Calculations on the (110) surface of rutile ZnF2 (space group P42/mnm) (10.0 Å film) with WC yield an electron affinity of 4.85 eV.
Calculations on the (100) surface of Al4BSb5 (space group Imm2) (4.2 Å film) with PBE yield an electron affinity of 3.81 eV.
Calculations on a (110)-oriented zinc-blende GaP surface (21.1-Å-thick slab) with r2SCAN yield an electron affinity of 4.19 eV. In experiments on it, the electron affinity is 3.74 eV ((110) face, photoemission ionisation energy less the band gap).
With PBEsol, we obtain for a (001)-oriented surface of periclase (MgO) (8.4-Å-thick slab) an electron affinity of 1.67 eV. Experimentally, MgO (Fm-3m) has an electron affinity of 1 eV.
With HSE06@PBE, we obtain for an atomically thin sheet of In₃AlGa₂S₃Se₃ (remark: doubtful) an electron affinity of 3.79 eV.
Calculations on P_N in a sheet of ZrNBr (substituted fraction x = 1/8) with HSE06@PBE (remark: doubtful) yield an electron affinity of 4.09 eV.
Calculations on a (0001)-oriented β-Ge₃N₄ surface (space group P6₃/m) (7.7-Å-thick slab) with HSE06@PBE yield an electron affinity of 4.74 eV.
With LDA, we obtain for an atomically thin sheet of GeO (space group P4/nmm) (5 monolayers) an electron affinity of 4.15 eV.
Calculations on a (110)-oriented CaHF surface (space group F4̄3m) (11.5-Å-thick slab) with PBE+D3(BJ) yield an electron affinity of 0.63 eV.
With r2SCAN, we obtain for a (010)-oriented Al₃NPAs surface (space group Imm2) (3.7-Å-thick slab) an electron affinity of 3.50 eV.
With HSE06@PBE, we obtain for neutral V_Se in a sheet of GaSe (-0.8% in-plane biaxial strain, 36-atom supercell) (remark: doubtful) an electron affinity of 4.46 eV.
With HSE03, we obtain for an atomically thin sheet of GaNbS₂Se₂ (space group Pm) (number of layers: 1) (remark: doubtful) an electron affinity of 5.27 eV.